- barium nickel oxide Ba3NiO4 [R-3c, #167], tungsten incorporated on the nickel sublattice (WNi), 1 in 4: HSE (remark: doubtful) theoretical width of the largest electronic gap close to E_F 0.738 eV
- Ti2Si3C5 [I-4m2, #119], germanium incorporated on the carbon sublattice (GeC) (next to 2 Si and 2 Ti), 1 in 25: TASK theoretical width of the largest electronic gap close to E_F 0.839 eV, theoretical energy separation between the highest filled and lowest empty states 0.839 eV
- ruthenium thallium fluoride RuTlF6 [R-3, #148], cobalt incorporated on the ruthenium sublattice (CoRu), 1 in 4: RS-DDH (remark: doubtful) theoretical width of the largest electronic gap close to E_F 2.041 eV
- strontium lanthanum ruthenium oxide SrLa2RuO6 [R-3, #148]: TPSS (remark: doubtful) theoretical width of the largest electronic gap close to E_F 1.707 eV
- tantalum vanadium oxide Ta2VO6 [P4_2/mnm, #136]: HSE (remark: not the ground state) theoretical width of the largest electronic gap close to E_F 1.486 eV, theoretical energy separation between the highest filled and lowest empty states 1.486 eV, largest atomic spin magnetic moment 2.343 μ_B
- francium indium oxide FrInO2 [I-42d, #122]: DD-RSH-CAM theoretical width of the largest electronic gap close to E_F 4.502 eV, theoretical energy separation between the highest filled and lowest empty states 4.502 eV
- KSn2I5 [Fmmm], Pb substituting for Sn, 1 in 8: M06-SX (remark: doubtful: the cells may differ in a second way, such as a distortion that only some of them made, so their differences needn't come from the stated change) theoretical width of the largest electronic gap close to E_F 2.686 eV, theoretical energy separation between the highest filled and lowest empty states 2.686 eV
- titanium platinum nickel germanide Ti3Pt2NiGe3 [P3m1, #156], neutral germanium vacancy (VGe) (next to 4 Pt), 36-atom cell: HSE theoretical width of the largest electronic gap close to E_F 0.203 eV, theoretical energy separation between the highest filled and lowest empty states 0.000 eV
- AgAlO2 [P63/mmc], Ga substituting for Al, 1 in 8: GGA-PBEsol theoretical width of the largest electronic gap close to E_F 1.459 eV, theoretical energy separation between the highest filled and lowest empty states 1.459 eV; vs experiment: undoped AgAlO2 (orthorhombic β, Pna21): band gap = 2.95 eV
- gadolinium zinc oxide Gd2ZnO4 [C2/m, #12]: r²SCAN theoretical width of the largest electronic gap close to E_F 3.323 eV, theoretical energy separation between the highest filled and lowest empty states 3.323 eV
- Tl2Cr2PbO8 [R-3m], neutral O vacancy (site 1 of 2), 26-atom cell: GGA-PBEsol theoretical width of the largest electronic gap close to E_F 1.114 eV, theoretical energy separation between the highest filled and lowest empty states 0.000 eV
- manganese palladium oxide MnPdO4, chlorine incorporated on the oxygen sublattice (ClO) (next to 2 Mn and 1 Pd) in a sheet, 1 in 24: GGA-PBEsol (remark: not the ground state) theoretical width of the largest electronic gap close to E_F 0.663 eV, theoretical energy separation between the highest filled and lowest empty states 0.000 eV
- ZnAl2O4 spinel [Fd-3m], Be substituting for Zn, 1 in 8: EV93 theoretical width of the largest electronic gap close to E_F 4.688 eV, theoretical energy separation between the highest filled and lowest empty states 4.688 eV
- Ga2TeS, freestanding sheet: HSE theoretical width of the largest electronic gap close to E_F 1.826 eV, theoretical energy separation between the highest filled and lowest empty states 1.826 eV
- MnGeCl4 [C2/m, #12], neutral hydrogen in an interstitial position (H_i), 36-atom cell: rev-vdW-DF2 theoretical width of the largest electronic gap close to E_F 1.416 eV, theoretical energy separation between the highest filled and lowest empty states 0.000 eV
- BaTeO4 [P21/c]: TM theoretical width of the largest electronic gap close to E_F 2.779 eV, theoretical energy separation between the highest filled and lowest empty states 2.779 eV
- hafnium titanium selenide HfTiSe4 [Imma, #74], neutral antisite titanium on the hafnium sublattice (TiHf), 24-atom cell: r2SCANh theoretical width of the largest electronic gap close to E_F 0.213 eV, theoretical energy separation between the highest filled and lowest empty states 0.213 eV
- Cd2Hg4STe5 [P3m1, #156]: MN15 theoretical width of the largest electronic gap close to E_F 1.117 eV, theoretical energy separation between the highest filled and lowest empty states 1.117 eV
- Cd2Zn2S3Te [R3m, #160], iodine incorporated on the tellurium sublattice (ITe), 1 in 4: r²SCAN theoretical width of the largest electronic gap close to E_F 0.503 eV, theoretical energy separation between the highest filled and lowest empty states 0.000 eV
- Y2CI2, hafnium incorporated on the yttrium sublattice (HfY) in a sheet, 1 in 14: HISS theoretical width of the largest electronic gap close to E_F 1.416 eV, theoretical energy separation between the highest filled and lowest empty states 0.000 eV
- YGaAl2N4 [Pm], neutral N vacancy (next to 1 Al, 2 Ga and 1 Y), 32-atom cell: HSE theoretical width of the largest electronic gap close to E_F 1.030 eV, theoretical energy separation between the highest filled and lowest empty states 0.717 eV, total magnetic moment per cell 1 μ_B, largest atomic spin magnetic moment 0.060 μ_B
- Ti3GeO8 [Cmmm, #65], neutral oxygen vacancy (VO) (site 3 of 3), 24-atom cell: HISS theoretical width of the largest electronic gap close to E_F 2.978 eV, theoretical energy separation between the highest filled and lowest empty states 2.978 eV
- gallium aluminum nitride Ga2Al3N5 [Imm2, #44]: HISS theoretical width of the largest electronic gap close to E_F 5.160 eV, theoretical energy separation between the highest filled and lowest empty states 5.160 eV; vs experiment: Ga2Al3N5 (alloy, P63mc): band gap = 5.0 eV (film, 10 K, band-edge photoluminescence peak)
- gallium aluminum arsenide Ga6AlAs7 [R3, #146], neutral gallium vacancy (VGa) (site 1 of 2), 42-atom cell: HSE (remark: doubtful: the moment doesn't fit the electron count, so bands are partly filled on this k-mesh) theoretical width of the largest electronic gap close to E_F 1.216 eV, theoretical energy separation between the highest filled and lowest empty states 0.000 eV, total magnetic moment per cell 0.500 μ_B, largest atomic spin magnetic moment 0.124 μ_B
- CaAgAsO4 [Cmcm, #63], neutral oxygen vacancy (VO) (site 2 of 2), 28-atom cell: GGA-PBEsol theoretical width of the largest electronic gap close to E_F 1.691 eV, theoretical energy separation between the highest filled and lowest empty states 1.691 eV
- hafnium zirconium oxide Hf3ZrO8 [P-42m, #111], neutral antisite zirconium on the hafnium sublattice (ZrHf) (site 1 of 2), 24-atom cell: GGA-PBEsol theoretical width of the largest electronic gap close to E_F 4.289 eV, theoretical energy separation between the highest filled and lowest empty states 4.289 eV
- MgGa2SnAs4 [I-42m]: HSE theoretical width of the largest electronic gap close to E_F 1.135 eV, theoretical energy separation between the highest filled and lowest empty states 1.135 eV
- TeO3 (tellurium(VI) oxide) [R-3c, #167], manganese incorporated on the tellurium sublattice (MnTe), 6.25% Mn: HSE theoretical width of the largest electronic gap close to E_F 1.778 eV, theoretical energy separation between the highest filled and lowest empty states 0.552 eV, total magnetic moment per cell 1 μ_B, largest atomic spin magnetic moment 2.589 μ_B; vs experiment: undoped TeO3 (R-3c): band gap = 3.1 eV (reanalysis of a published diffuse reflectance spectrum)
- K2BC3N3 [Fdd2, #43], germanium incorporated on the nitrogen sublattice (GeN) (5-fold site), 1 in 12: HSE theoretical width of the largest electronic gap close to E_F 1.198 eV, theoretical energy separation between the highest filled and lowest empty states 1.198 eV, total magnetic moment per cell 1 μ_B, largest atomic spin magnetic moment 0.095 μ_B
- tantalum vanadium oxide TaVO5 [P4/nmm, #129]: HSEsol theoretical width of the largest electronic gap close to E_F 3.064 eV, theoretical energy separation between the highest filled and lowest empty states 3.064 eV
- calcium bismuth selenide Ca2Bi2Se5 [P-3m1, #164]: SCAN0 theoretical width of the largest electronic gap close to E_F 2.221 eV, theoretical energy separation between the highest filled and lowest empty states 2.221 eV
- LiTaCoGa intermetallic [F-43m, #216], molybdenum incorporated on the tantalum sublattice (MoTa), 1 in 8: HSE theoretical width of the largest electronic gap close to E_F 0.931 eV, theoretical energy separation between the highest filled and lowest empty states 0.000 eV, total magnetic moment per cell 1 μ_B, largest atomic spin magnetic moment 0.635 μ_B